Simulation summary

Compound & Symmetry & Case & Theory & Remark & Result & experiment \\
\hline
Ca$_{2}$NaRbAsSb & P4mm, No. 99 & - & r²SCAN & - & computed bandgap 1.3 eV & - \\
Ga$_{2}$Au$_{2}$Ba & I4/mmm, No. 139 & - & PET-OMat-S (machine-learned potential) & without LO-TO splitting & ω$_{max}$(Γ) 147 1/cm & - \\
RhO$_{2}$ & R-3m, No. 166 & - & PBEsol & - & computed bandgap 0.0 eV & - \\
TlHBr$_{2}$ & I4/mcm, No. 140 & - & r²SCAN & - & a 7.472 Å; c lattice constant 8.052 Å; ρ$_{calc}$ 5.396 g/cm^3; average nearest-neighbor distance 2.140 Å; mean shortest distance from Br to any other atom 1.703 Å & - \\
3R-MoSe2 & R3m & +1% uniaxial strain along [1-100] & r2SCAN+D3(BJ) & without LO-TO splitting & ω$_{max}$(Γ) 353 1/cm & MoSe2 (2H, P63/mmc): highest zone-centre phonon = 353 cm⁻¹ (few layers, film, 2 layers, 300 K, confocal Raman) \\
Mn$_{4}$ZnS$_{2}$Te$_{3}$ & R3m, No. 160 & - & r²SCAN & - & maximum site-projected spin moment 4.587 Bohr magnetons & - \\
ScMoN3 & Cmcm & on the lattice of YMoN3 & r²SCAN & without LO-TO splitting & ω$_{max}$(Γ) 875 1/cm & - \\
InLaTe$_{2}$ & R3m, No. 160 & - & r²SCAN & - & harmonic mean of the directional hole effective masses 0.263 m0 & - \\